Simulation summary

* AlIn2Ga9Se12 (space group P31m, trigonal): PET-OMAD-S+D3(BJ) (machine-learned potential) average volume per atom 24 Å³/atom
* Li3Cu2Cl5 (space group C2/m, monoclinic): MACE-MPA-0 (machine-learned potential) Debye temperature Θ_D from the average sound velocity 225.5 K
* Zr3Al (space group Pm-3m), (111) surface, 10.1 Å film: DFT-LDA (remark: doubtful: it includes the strain energy of another functional's geometry) surface energy 1.9 J m⁻²
* titanium monosilicide, thin (110)-oriented layer, thickness: approx. 7 Å: DFT (PBE) DOS within ~0.2 eV of E_F 0.933 states/eV per atom
* ordered LaCI0.5Br0.5, 2D sheet: DFT (PBEsol) lattice parameter a 4.064 Å, unit-cell edge length b 7.456 Å, average nearest-neighbor distance 2.314 Å, height difference Δz between the highest and lowest atoms 7.089 Å, mean nearest-neighbor distance d_NN(C) 1.323 Å
* (010)-oriented CdHgZnTe3 surface (space group Cm, monoclinic), film thickness 9.2 Å: HSE06@PBE calculated lowest direct bandgap 1.785 eV
* (100)-oriented copper germanium telluride surface (space group Imm2, orthorhombic), film thickness 6.4 Å: SevenNet-0 (machine-learned potential) surface energy 0.2 J m⁻²
* (11-20)-oriented TiCrSb2 surface (space group P-3m1, trigonal), film thickness 8.1 Å: r2SCAN meta-GGA DOS within ~0.2 eV of E_F 0.434 states/eV per atom, spin polarization ratio near the Fermi energy 12.78 %, max. atomic spin moment m_s 3.717 μB
* (100)-oriented Fe2CoNi surface (space group I4/mmm, tetragonal), film thickness 3.6 Å: DFT (PBE) surface energy 2.3 J m⁻²
* ordered Ge1.5Si1.5N4 (space group P-6, hexagonal), nitrogen-site carbon (CN) (next to 1 Ge and 2 Si), doped with 12.5% carbon: HSE06@PBE calculated widest DOS gap near the Fermi level E_F 1.761 eV, calculated energy separation between the highest filled and lowest empty states 1.481 eV, total spin magnetic moment of the cell 1 μB, max. atomic spin moment m_s 0.231 μB
* ordered Zr0.5Ti0.5SiO4 (space group Pm, monoclinic), oxygen-site nitrogen (NO) (site 5 of 6), doped with 12.5% nitrogen: DFT (PBEsol) calculated widest DOS gap near the Fermi level E_F 2.469 eV, calculated energy separation between the highest filled and lowest empty states 0.466 eV
* Co2NiPt2CuAl6 (space group Pmm2): DFT (PBE) DOS within ~0.4 eV of E_F 0.364 states/eV per atom, spin polarization ratio near the Fermi energy 10.64 %, max. atomic spin moment m_s 0.606 μB
* hcp ruthenium, neutral lattice vacancy (VRu), 36 atoms per supercell, pure elements as reference: GFN1-xTB (tight binding) energy of formation 0.8 eV
* Li2MgMn3O8 (space group R-3m), neutral O vacancy (next to 1 Li and 3 Mn), 28-atom cell: WC total spin magnetic moment of the cell 18 μB, max. atomic spin moment m_s 2.427 μB
* TiHf3NbC5 (space group Cm, monoclinic), neutral titanium-on-hafnium antisite (TiHf) (site 1 of 3), 30-atom host supercell: DFT (PBEsol) DOS within ~0.4 eV of E_F 0.226 states/eV per atom
* In2GaP3 (space group Imm2), (100) surface, 8.0 Å film: HSE06@PBE calculated energy band gap 2.0 eV
* (110)-oriented ordered Mg0.5Hg0.5S surface (space group P4/mmm, tetragonal), film thickness 8.1 Å: DFT-LDA (remark: doubtful) DOS within ~0.2 eV of E_F 0.125 states/eV per atom
* AuCu2Sn (space group Cmcm), (001) surface, 8.8 Å film: DFT (PBEsol) work function Φ 4.6 eV
* ZrCuSi2 (space group P4/nmm, tetragonal), neutral vacancy on the copper sublattice (VCu), 32 atoms per supercell, pure elements as reference: DFT (PBEsol) energy of formation 1.6 eV
* CoNiAs2 (space group P-3m1): DFT (PBEsol) average volume per atom 14 Å³/atom
* (001)-oriented AlNO4 surface (space group P2_1, monoclinic), film thickness 7.9 Å: PBE+D3 electron affinity χ 6.6 eV
* SbAs (space group R3m), (11-20) surface, 10.1 Å film: AM05 surface energy 0.5 J m⁻²
* ordered GaTe0.5Se0.5 (space group P-3m1, trigonal): PBE0@PBE calculated energy band gap 1.7 eV; vs experiment: GaTe0.5Se0.5 (alloy, monoclinic, C2/m): band gap 1.8 eV (nanostructure, photoluminescence)
* (010)-oriented ordered Mo0.5W0.5Si2 surface (space group Cmmm, orthorhombic), film thickness 11.7 Å: DFT (PBEsol) work function Φ 4.5 eV
* (11-20)-oriented ordered Sc0.5Al0.5N surface (space group P-6m2, hexagonal), film thickness 7.0 Å: PET-MAD-S 1.6 (machine-learned potential) surface energy 1.5 J m⁻²
* (010)-oriented Zr2NiZnAl2 surface (space group C2/m, monoclinic), film thickness 7.6 Å: vdW-DF-C09 DOS within ~0.2 eV of E_F 0.913 states/eV per atom
* (100)-oriented LiBiSeTe surface (space group Pmn2_1, orthorhombic), film thickness 6.7 Å: DFT (PBEsol) surface energy 0.4 J m⁻²
* Ca3Ag3Sb2As (space group P-62m, hexagonal): AM05 calculated energy band gap 0.0 eV
* antifluorite rubidium sulfide (space group Fm-3m, cubic): DFT (PBE) lattice parameter a 7.820 Å; vs experiment: a = 7.65 Å (antifluorite)
* ordered Cd0.8Hg0.2Te0.4Se0.6 (space group Cm, monoclinic): Stillinger-Weber (force field) average volume per atom 30 Å³/atom
* (110)-oriented Ta2CuAl surface (space group Pmmm, orthorhombic), film thickness 7.0 Å: DFT (PBE) work function Φ 4.5 eV
* CsKS3 (space group Cmc2_1, orthorhombic): SevenNet-l3i5 (machine-learned potential) Debye temperature Θ_D from the average sound velocity 146.4 K